Within r²SCAN, CdHgGe$_{2}$P$_{3}$As [P1, #1] is found to have a calculated E$_{g}$ (direct) of 0.497 eV.
Within HSE, Ti$_{3}$Ni$_{2}$Al [P4/mmm, #123] is found to have an average volume per atom of 14 Å³/atom.
FePdP [P4/nmm, #129] was studied in GGA-PBEsol (remark: without LO-TO splitting), where its top zone-centre optical mode equals 436 1/cm.
Within rVV10, 1T-nickel ditelluride [P$\bar{3}$m1, #164] is found to have an average volume per atom of 24 Å³/atom. Experiment gives it a volume of 22.94 Å³/atom (diffraction).
Within LDA (VWN), Zr$_{3}$GaC [Pm$\bar{3}$m, #221] is found to have an electronic DOS in a window of about ±0.2 eV centered on the Fermi energy of 0.488 states/eV per atom.
Fe$_{9}$Al$_{2}$In [P$\bar{3}$m1, #164] was studied in r²SCAN, where its average volume per atom equals 13 Å³/atom.
Within LAK, BaHTeI [P63mc] is found to have a directionally averaged hole effective mass (harmonic mean) of 1.247 m0.
Within GGA-PBEsol, Rh$_{4}$Sb$_{4}$SeS$_{3}$ [R3, #146] is found to have an average volume per atom of 18 Å³/atom.
Within r²SCAN, Mg$_{2}$TaO$_{3}$ [P$\bar{3}$m1, #164] is found to have an electronic DOS in a window of about ±0.2 eV centered on the Fermi energy of 0.141 states/eV per atom, a VRH shear modulus G of 127.1 GPa, a Young's modulus (Voigt–Reuss–Hill average) of 318.1 GPa, a C$_{11}$ of 383.9 GPa, a C$_{12}$ of 184.7 GPa and a C$_{13}$ of 84.81 GPa.
Ti$_{4}$MoCu$_{3}$ [P4/mmm, #123] was studied in MACE-MPA-0 (machine-learned potential), where its compression modulus equals 127 GPa.
Within HSE06+D3(BJ), C$_{8}$H$_{5}$BrN$_{2}$O$_{6}$ [P$\bar{1}$, #2] is found to have a calculated band gap of 3.7 eV.
Within LDA, wurtzite indium monoarsenide is found to have a lowest optical phonon frequency at Γ (imaginary shown as negative) of 39.70 1/cm.
Within LDA, Lu$_{2}$PN$_{2}$ [I4/mmm, #139] is found to have a calculated band gap of 0.0 eV.
C$_{18}$H$_{8}$N$_{4}$Te$_{2}$ [C2/m, #12] (external pressure of 1 GPa) was studied in r2SCAN+rVV10, where its electronic DOS in a window of about ±0.4 eV centered on the Fermi energy equals 0.127 states/eV per atom.
Within rev-vdW-DF2, Mo$_{2}$NbSe$_{2}$Te$_{4}$ [P3m1, #156] is found to have an electronic DOS in a window of about ±0.2 eV centered on the Fermi energy of 0.538 states/eV per atom.
MgTaRh$_{2}$ [Fm$\bar{3}$m, #225] was studied in PBEsol+DMFT, where its largest lasting magnetic moment of any d shell in the paramagnetic regime equals 0.089 Bohr magnetons, its max. d-shell μ$_{inst}$ equals 1.172 Bohr magnetons and its quasiparticle mass enhancement equals 1.084.
Zr$_{4}$HfSiN$_{2}$ [P$\bar{6}$m2, #187] (biaxially strained by +2.4% in the (0001) plane) was studied in MACE-MPA-0 (machine-learned potential), where its average volume per atom equals 17 Å³/atom.
Within LDA, CrNi6Pb [P4/mmm] is found to have an electronic DOS in a window of about ±0.2 eV centered on the Fermi energy of 0.960 states/eV per atom, a spin polarisation near the Fermi level of 60.25 % and a largest local spin magnetic moment μ$_{spin}$ of 1.423 Bohr magnetons.
Within r²SCAN, alpha-caesium lead chloride (biaxially strained by -0.5% in the (001) plane) is found to have a calculated density of 4.108 g/cm^3, an average nearest-neighbor distance of 3.057 Å, a distance from chlorine to the closest atom in its first coordination shell of 2.819 Å, a first-shell Cl bond distance (max.) of 2.838 Å and a strain perpendicular to the (001) plane of 0.148 %. Measurements on unstrained CsPbCl3 (cubic perovskite, Pm-3m) find a density of 4.168 g/cm³ (323 K, X-ray density).
NbAu [P4/mmm, #123] (biaxially strained by +1% in the (001) plane) was studied in HSE, where its electronic DOS in a window of about ±0.2 eV centered on the Fermi energy equals 0.582 states/eV per atom, its average Fermi velocity equals 6.870 10⁵ m/s, its strain energy per atom equals 3.483 meV per atom and its mean in-plane stress (negative in compression) equals 3.009 GPa.
Na$_{2}$ThSb$_{2}$ [P$\bar{3}$m1, #164] (+1.5% [1$\bar{1}$00]/[11$\bar{2}$0] shear strain) was studied in GGA-PBEsol, where its strain energy per atom equals 0.494 meV per atom and its shear stress equals 0.342 GPa.
carbon bisulfide [Pbcn, #60] (external pressure of 1 GPa) was studied in HSE06+D3, where its average volume per atom equals 25 Å³/atom.
cubic SrVO$_{3}$ (+6.75% [110]/[001] shear strain) was studied in vdW-DF2, where its electronic DOS in a window of about ±0.2 eV centered on the Fermi energy equals 0.403 states/eV per atom, its spin polarisation near the Fermi level equals 46.44 %, its largest local spin magnetic moment μ$_{spin}$ equals 0.765 Bohr magnetons, its strain energy per atom equals 19.39 meV per atom and its shear stress equals 7.495 GPa.
Within rev-vdW-DF2, germanium ditelluride [P6$_{3}$mc, #186] is found to have a ΔH$_{f}$ of 0.0 eV/atom.
PtSeBr [C2/m] was studied in r²SCAN, where its effective mass of electrons equals 0.47 m0.
Co$_{4}$Rh [I4/m, #87] (external pressure of 16 GPa) was studied in GGA-PBEsol, where its net magnetic moment μ equals 1.3 Bohr magnetons per atom.
Within PET-OMat-S (machine-learned potential), V$_{5}$Pt [C2/m, #12] is found to have a compression modulus of 199 GPa.
Within WC, CoNi$_{2}$Al$_{3}$ [P4/mmm, #123] is found to have an electronic DOS in a window of about ±0.2 eV centered on the Fermi energy of 0.484 states/eV per atom.
Within r²SCAN, Sc$_{3}$InGaN$_{5}$ [Imm2, #44] (biaxially strained by -1.5% in the (001) plane) is found to have an effective mass of electrons of 0.36 m0.
Within PET-OMat-S (machine-learned potential), YCo$_{2}$P$_{2}$ [P4/nmm, #129] is found to have a lowest optical phonon frequency at Γ (imaginary shown as negative) of 122.5 1/cm.
Within AM05, Pt$_{2}$Ag$_{3}$ [I4/mmm, #139] is found to have an electronic DOS in a window of about ±0.2 eV centered on the Fermi energy of 0.497 states/eV per atom.
Within PET-OMat-S (machine-learned potential), Zr$_{6}$CrSb$_{2}$ [P$\bar{6}$2m, #189] is found to have a compression modulus of 103 GPa.